DFT results

orthorhombic ZrAs$_{2}$ (zirconium arsenide) (Pnma, No. 62) | r²SCAN+rVV10 | atomic volume 19.0 Å³ per atom [experiment: volume 18.87 Å³/atom (diffraction)]
trigonal Br1 Cl3 Th2 (P3m1) | r²SCAN+rVV10 | atomic volume 26.7 Å³ per atom